Q: What does r2SCAN give for tetragonal YCoGe (P4/nmm)?
A: The elastic shear modulus is 56 GPa and the elastic modulus (E) is 140 GPa.

Q: What does r2SCAN give for cubic Ni24Ir5 (I-43m)?
A: The magnetic moment is 0.81 μB/atom.

Q: What does r2SCAN give for orthorhombic KNaLa2O4 (Pmma)?
A: The atomic volume is 17.7 Å³/atom.

Task: estimate the r²SCAN+U result for La2NiSnO6 (P21/c).
Answer: calculated density 7.07 g/cm³ and energy above the lowest-energy combination of other phases 4 meV/atom

Task: estimate the r2SCAN result for trigonal Hf3In2N2 (P-3m1).
Answer: formation enthalpy -1.10 eV atom⁻¹

Task: estimate the r²SCAN+U result for monoclinic Cu5Al5GeO12 (Pm).
Answer: magnetic moment 0.00 μB/atom

Task: estimate the r²SCAN+rVV10 result for cubic Mg3NF3 (Pm-3m).
Answer: atomic volume 10.5 Å³/atom
As measured, it has a volume of 10.71 Å³/atom (diffraction).

Q: What does r2SCAN give for the (10-10) surface plane of 6H-gallium(III) arsenide?
A: The E_surf is 0.79 J/m^2.
In experiments on GaAs (zinc-blende, F-43m), the surface energy is 0.86 J/m² ((110) face).

Task: estimate the HSE06 result for La2TeO6 (P21).
Answer: calculated band-gap energy 5.03 eV
Experimentally, La2TeO6 (P212121) has an optical gap of 4.3 eV (roughly, at an unstated temperature, from a diffuse-reflectance Tauc plot, on a powder).

Q: What does r2SCAN give for the (10-11) surface plane of hexagonal KBa2SrRu2O9 (P63/mmc)?
A: The E_surf is 0.77 J/m^2.

Task: estimate the r²SCAN+rVV10 result for a neutral Sb-site vacancy in rhombohedral LiSbTe2 (R-3m).
Answer: change in total cell magnetization due to one vacancy 0.00 Bohr magnetons

Q: What does r2SCAN give for tetragonal Cs2Rh2Cu4P5 (I4/mmm)?
A: The calculated band-gap energy is 0.00 eV.

Task: estimate the r2SCAN result for Ca2Bi2O7 (Fd-3m) (remark: the magnetic order is undecided).
Answer: magnetic moment 0.01 μB/atom

Q: What does HSE06 give for Pd7Se4 (P21212)?
A: The magnetic moment is 0.00 μB/atom.

Task: estimate the band alignment in G0W0 (on r²SCAN's bands) result for the (20-1) surface of Lu5Bi3S12 (Pm).
Answer: G₀W₀ ionization energy (IE) of the lowest-energy facet 6.63 eV and E_vac − E_CBM (G_0W_0) 3.78 eV

Task: estimate the HSE06 result for orthorhombic HfZr2O6 (Pca21).
Answer: calculated direct gap E_g^dir 5.64 eV

Q: What does r²SCAN+U give for rhabdophane-type cerium orthophosphate?
A: The calculated direct gap E_g^dir is 2.01 eV.

Task: estimate the PBEsol result for fergusonite YNbO4 (C2/c).
Answer: magnetic moment 0.00 μB/atom

Task: estimate the HSE06 result for Ag2CdGeTe4 (I-4).
Answer: calculated band-gap energy 0.82 eV

Task: estimate the r²SCAN+rVV10 result for monoclinic Ag3F2 (C2/m).
Answer: formation enthalpy -0.97 eV atom⁻¹

Task: estimate the r²SCAN+U result for triclinic Cu6Ge5O14(SO4) (P1).
Answer: largest local moment 0.69 Bohr magnetons, magnetization 0.00 T and lowest energy among non-FM spin configurations, referenced to FM -6 meV per magnetic atom

Q: What does r2SCAN give for an interstitial He atom in hexagonal HfTa2ZnC2 (P63/mmc)?
A: The binding energy of a single interstitial He atom is -1.77 eV, the effective volume of one added helium atom is 6.5 Å3 and the ΔM_tot of the cell on adding one He atom is 0.00 Bohr magnetons.

Q: What does r²SCAN+rVV10 give for MgCd4O5 (R-3m)?
A: The calculated density is 7.56 g/cm³, the energy above the lowest-energy combination of other phases is 38 meV/atom and the cohesive energy is 3.76 eV atom⁻¹.

Task: estimate the r2SCAN result for rhombohedral KSc4Zr3N8 (R-3m).
Answer: magnetic moment 0.00 μB/atom

Q: What does HSE06 give for triclinic Mg13Cd7Zn14SnSe35 (P1)?
A: The bandgap calculated with spin–orbit coupling (SOC) is 1.35 eV, the calculated density is 4.50 g/cm³ and the energy above the lowest-energy combination of other phases is 28 meV/atom.

Task: estimate the HSE06 result for Y3BiO7 (Cmcm).
Answer: magnetic moment 0.00 μB/atom

Q: What does PBEsol give for Rb2SrB3CN2 (C2)?
A: The elastic shear modulus is 24 GPa and the elastic modulus (E) is 59 GPa.

Task: estimate the r²SCAN+U result for orthorhombic copper titanate (Imm2).
Answer: calculated direct gap E_g^dir 0.97 eV

Task: estimate the HSE06 result for monoclinic Al8C3N4 (Cm).
Answer: calculated direct gap E_g^dir 3.03 eV

Q: What does r²SCAN+rVV10 give for monoclinic Ba4Be3SiO6N2 (C2)?
A: The bulk modulus B_0 is 108 GPa.

Task: estimate the r²SCAN+DMFT at 600 K with a fixed double counting result for orthorhombic MnIrB2 (Amm2) (double counting: fixed, kelvin: 600).
Answer: proportion of states on the magnetic ions at the poorer edge of the DMFT band gap, defined as 0 if the gap is absent or set by a broad band 0.00 %

Task: estimate the r²SCANh result for Ga16Al15Ge2As31 (R3m).
Answer: calculated density 4.54 g/cm³